DFT results

* Ru<sub>8</sub>Gd<sub>3</sub>C<sub>6</sub> (space group Fmmm): PBE+U length of lattice vector a 5.460 Å, b-axis lattice constant 9.747 Å, unit cell dimension c 16.70 Å
* Sn<sub>3</sub>Ge<sub>5</sub>S<sub>3</sub>Se<sub>5</sub>, nanosheet: PBE (remark: doubtful) conduction band minimum below the vacuum level 3.95 eV
* HgPb<sub>3</sub>STe<sub>3</sub> (space group P3m1): r²SCAN (remark: doubtful) mean density of states in a window of roughly ±0.2 eV centred on E<sub>F</sub> 0.147 states/eV per atom
* SnGeSiN<sub>4</sub> (space group Pm), -1.5% biaxial strain in the (100) plane: SevenNet-l3i5 (machine-learned potential) E<sub>strained</sub> − E<sub>unstrained</sub> 4.145 meV/atom, average in-plane stress (σ<sub>xx</sub> + σ<sub>yy</sub>)/2 (tensile > 0) -3.323 GPa
* Mn<sub>2</sub>SbPSe<sub>6</sub> (space group R3), -1.2% biaxial strain in the (0001) plane: rVV10 length of lattice vector a 6.480 Å, unit cell dimension c 19.82 Å, density 5.088 g/cm³, avg. NN distance r<sub>NN</sub> 2.464 Å, d<sub>min</sub>(Se–first shell) 2.317 Å, maximum first-shell bond length around selenium 2.732 Å
* Ti2NbVO8 (space group Pmmm): PET-OMat-S (machine-learned potential) (remark: without LO-TO splitting) highest-frequency Γ mode without LO–TO splitting 740 cm^-1
* Cu<sub>2</sub>LiH<sub>6</sub> (space group P321), on the lattice of LiAg2H6: PBEsol mean density of states in a window of roughly ±0.2 eV centred on E<sub>F</sub> 0.120 states/eV per atom
* tantala (space group Pmmn), +2.25% uniaxial strain along [010]: PBEsol length of lattice vector a 3.797 Å, b-axis lattice constant 13.31 Å, unit cell dimension c 3.865 Å, density 7.514 g/cm³, avg. NN distance r<sub>NN</sub> 1.941 Å, d<sub>min</sub>(Ta–first shell) 1.920 Å; vs lab value: unstrained Ta2O5 (tetragonal (high)): density = 8.5 g/cm³
* L12 Pd<sub>3</sub>Ti (space group Pm-3m): SevenNet-l3i5 (machine-learned potential) longitudinal sound speed in the polycrystalline material 4.977 km/s, S-wave velocity of the polycrystalline material 2.417 km/s, elastic Debye temperature θ<sub>D</sub> 326.6 K
* SnGeSi<sub>2</sub>N<sub>4</sub> (space group I-4): LDA computed electronic band gap 0.00 eV
* lead(II) selenide, nanosheet, +2% biaxial strain in its plane: LDA conduction band minimum below the vacuum level 3.66 eV
* Al<sub>3</sub>As<sub>2</sub>Sb (space group Imm2), +0.8% uniaxial strain along [100]: PBEsol (remark: doubtful) average high-frequency dielectric constant 10.62
* MoWS<sub>4</sub> (space group P-6m2): r²SCAN+rVV10 V/N 18.1 Å³/atom
* Sn<sub>4</sub>O<sub>5</sub> (space group I4/m): r²SCAN+rVV10 mean density of states in a window of roughly ±0.2 eV centred on E<sub>F</sub> 0.397 states/eV per atom
* MoReO<sub>6</sub> (space group P4mm), +1% uniaxial strain along [100]: PBEsol computed electronic band gap 0.00 eV
* Zr2Ag (space group I4/mmm): PBE (remark: doubtful: it includes the strain energy of another functional's geometry) E<sub>f</sub> -0.11 eV atom⁻¹
* cubic Laves phase Ni<sub>2</sub>Zr, at 3 GPa: AM05 computed electronic band gap 0.00 eV
* In<sub>4</sub>CN<sub>3</sub> (space group Pm-3m), on the lattice of Hf4CN3: PBEsol bulk elastic modulus 268 GPa
* willemite-II silicon nitride, at 6 GPa: MACE-MPA-0 (machine-learned potential) V/N 9.5 Å³/atom; vs lab value: Si3N4 (P63/m) at ambient pressure: volume = 10.39 Å³/atom (150 K, diffraction)
* CuPdNiGa (space group F-43m), at 2.5 GPa: LDA mean density of states in a window of roughly ±0.2 eV centred on E<sub>F</sub> 0.499 states/eV per atom, avg. Fermi velocity v<sub>F</sub> 5.841 10⁵ m/s
* InBNAs (space group R3m): MACE-MPA-0 (machine-learned potential) elastic stiffness constant C<sub>44</sub> 12.16 GPa, polycrystalline Poisson's ratio ν (Hill average) 0.349, longitudinal sound speed in the polycrystalline material 4.233 km/s, S-wave velocity of the polycrystalline material 2.038 km/s, elastic Debye temperature θ<sub>D</sub> 273.9 K
* magnesium metagermanate (space group R32), at 2 GPa: PBE V/N 9.9 Å³/atom; vs lab value: MgGeO3 (C2/c) at ambient pressure: volume = 10.88 Å³/atom (293 K, diffraction)
* TiGePTe<sub>2</sub>, nanosheet, -1% biaxial strain in its plane: PBE computed electronic band gap 0.00 eV
* Nb<sub>4</sub>Hf<sub>3</sub>C<sub>3</sub>N<sub>4</sub> (space group Cm), +1% uniaxial strain along [010]: PBEsol V/N 11.2 Å³/atom